Calculated properties

Crystal; Symmetry; Theory; Remark; Result; experimental value
1T-zirconium disulphide; P-3m1; vdW-DF2; without LO-TO splitting; top zone-centre optical mode 301 cm^-1; highest zone-centre phonon = 332.7 cm⁻¹ (1T trigonal (phase I), powder, Raman scattering)
BaMgF4 (barium magnesium tetrafluoride); Cmc21; RPBE; -; "shear modulus of a randomly oriented polycrystal 24.7 GPa; tensile modulus (isotropic) 63.7 GPa; Poisson coefficient ν in the isotropic approximation 0.290; elastic stiffness c11 106 GPa; elastic stiffness c12 28.7 GPa; elastic stiffness c13 54.0 GPa"; shear modulus = 33.18 GPa (orthorhombic, 293 K, Hill average of single-crystal constants, ultrasonic pulse), Poisson's ratio = 0.269 (orthorhombic, 293 K, Hill average of measured single-crystal constants, ultrasonic pulse)
perovskite YTiO3; Pnma; vdW-DF-cx; -; "a-axis length 5.663 Å; lattice constant b 7.592 Å; c-axis length 5.282 Å"; a = 5.692, b = 7.623, c = 5.343 Å (290 K, X-ray diffraction, on the paper's own axes)
cubic strontium titanium trioxide; -; DFT-r2SCAN; -; cell volume per atom 12.0 Å³/atom; volume = 11.85 Å³/atom (diffraction)
EuZnGeS4; Fddd; RPBE; -; cell volume per atom 24.6 Å³/atom; volume = 23.04 Å³/atom (296 K, diffraction)
hetaerolite (zinc manganese oxide); -; B3LYP; -; theoretical minimum direct energy gap 3.44 eV; band gap = 1.7 eV (spinel, p-type)
magnetite (Fe3O4); Fd-3m; r²SCAN0; -; ΔE_f -2.01 eV per atom; formation enthalpy = -1117.1 kJ/mol, or -1.654 eV/atom (magnetite, 298 K)
B2 CoHf; -; r²SCAN+rVV10; -; magnetization M 0.48 Bohr magnetons per atom; -